MoIr intermetallic in Pnma, -3% axial strain in the [001] direction / DFT-PBEsol / calculated energy gap: 0.0 eV; vs experimental value: unstrained MoIr (Pmma): band gap 0 eV (a metal, no gap)
SnF4 in C2/c / HSE06+D3 / average volume per atom: 12 A^3/atom; vs experimental value: SnF4 (I4/mmm): volume 13.01 Å³/atom (diffraction)